DFT results

When a neutral Al-on-Pd antisite (8-fold site) in Mg3Pd4Al2 in P-3m1 (36-atom cell, from the pure elements) is calculated with r2SCAN meta-GGA, the defect formation enthalpy ΔH$_{f}$ is 1.44 eV.
As measured, PtCo (P4/mmm) has a net moment of 1.2 μB/atom. When L10 PtCo in P4/mmm, tetragonal is calculated with r2SCAN meta-GGA, the total magnetic moment per atom is 1.21 Bohr magnetons per atom.